Calculated properties

formula, symmetry, observed, method, remark, result
Ti4GeSiC2, "P-6m2, no. 187", -, DFT (PBEsol), -, B0 173 GPa
Hf2Ta3VC4, "C2, no. 5", -, r2SCAN meta-GGA, -, N(E) within ~0.4 eV of EF 0.323 states/eV per atom; ω_max(Γ) of the simulation cell 769.8 cm-1; energy relative to the composition-weighted average of HfV2C2 and HfTa2C2 in their Immm forms 18.83 meV per atom
LiSrAs, "P63/mmc, no. 194", "LiSrAs (Pnma): volume = 23.13 Å³/atom (295 K, diffraction)", WC, -, average volume per atom 23.3 Å³/atom
WAu4, "R-3m, no. 166", -, EAM (force field), -, elastic stiffness coefficient c44 23.01 GPa; isotropic Poisson ratio (VRH) 0.413; polycrystalline longitudinal elastic wave velocity vl 3.326 km s⁻¹; isotropic aggregate VS 1.280 km s⁻¹; Debye temperature ΘD from the average sound velocity 167.4 K
CsKNa2Te2, "P4mm, no. 99", -, r2SCAN+D3(BJ), -, average volume per atom 37.1 Å³/atom
Lu2PdAl6, P-3m1, -, r2SCAN meta-GGA, -, room-temperature resistivity 28.9 μΩ cm
Sr3Ca3CoCu2Al3, Cm, -, r2SCAN+rVV10, -, calculated energy band gap 0.00 eV
In2AlNP2, "I-4m2, no. 119", -, HSE06 hybrid DFT, -, lowest zone-center optical phonon frequency (negative if imaginary) 97.43 cm-1
In2Ga4P3Bi3, "P3m1, no. 156", -, HSE06 hybrid DFT, doubtful: it includes the strain energy of another functional's geometry, E_f -0.11 eV atom⁻¹
ordered Mg0.75Zn0.25O, "R-3m, no. 166", -, AM05, -, calculated energy band gap 3.40 eV
K2Li2TiSe4, "C2/m, no. 12", -, HSE06 hybrid DFT, -, E_f -1.32 eV atom⁻¹
PtRh4Au4, "I4/mmm, no. 139", -, HSE06 hybrid DFT, doubtful, average volume per atom 15.7 Å³/atom